First-principles data

When Pd at the Ni position (site 2 of 2) in Ni2PtIrSi4 (Pm) (12.5% Pd-doped, at a (100) biaxial strain of -1% (ordered structure's axes)) is calculated with DFT-PBE, the length of lattice vector a is 5.432 angstrom, the unit-cell parameter b is 3.459 angstrom, the unit-cell parameter c is 5.816 angstrom, the average nearest-neighbor distance at the 10-coordinate dopant site is 2.644 angstrom and the volume change per atom is 0.897 %.

When a neutral N vacancy (site 2 of 4) in AlGa3N4 (P3m1) (32 atoms/cell) is calculated with DFT-PBEsol, the computed max. energy gap near EF is 1.829 eV and the computed energy gap between occupied and unoccupied states is 0.000 eV. Measurements on Al0.25Ga0.75N (alloy, amorphous) find an optical gap of 4.1 eV (film, from transmission cutoff near 300 nm, UV-visible transmission).

We ran PBE+D3(BJ) on an atomically thin sheet of Pt3SSe5 (P31m) (layer number N = 1) (remark: doubtful) and found that its ionization potential (IP) is 5.86 eV.

We ran PET-OMAD-S (machine-learned potential) on germanium oxide (I41/amd) and found that its atomic volume is 10.5 Å^3/atom. Measurements on GeO2 (P42/mnm) find a volume of 9.22 Å³/atom (diffraction).

We ran GFN1-xTB (tight binding) on SnSi5C6 (Cm) (remark: doubtful) and found that its me* is 0.43 m_e.

We ran HSE06@PBE on the (11-20) face of bismuth antimonide (R3m) (film thickness 6.7 Å) and found that its ionization potential (IP) is 4.68 eV.

When Ga at the Zn position in CdZn2Mg3O6 (P31m) (on 1 of 6 sublattice sites) is calculated with r2SCAN+rVV10, the energy of substitution is -0.26 eV.

We ran DFT (r2SCAN) on sodium bismuth disulfide (R-3m) and found that its computed band gap is 1.85 eV. As measured, NaBiS2 (alloy, Fm-3m) has a band gap of 1.4 eV (nanostructure, optical absorption).

We ran DFT (LDA) on cubic double perovskite caesium silver indium bromide and found that its computed band gap is 0.00 eV. When it is measured, the optical gap is 2.36 eV (powder, diffuse reflectance).

When lead(II) selenide (Cmcm) is calculated with optB88-vdW, the atomic volume is 30.2 Å^3/atom. In experiments on PbSe (Fm-3m), the volume is 28.67 Å³/atom (298 K, diffraction).

When a neutral Hf vacancy in TiZrHfN3 (Imm2) (30-atom supercell, referenced to the pure elements) is calculated with DFT (r2SCAN) (remark: doubtful: it includes the strain energy of another functional's geometry), the formation energy E_f is 2.28 eV.

We ran DFT-PBEsol on the (110) face of ZnCuNi2 (Fm-3m) (film thickness 6.0 Å) and found that its surface energy σ is 2.04 J/m^2.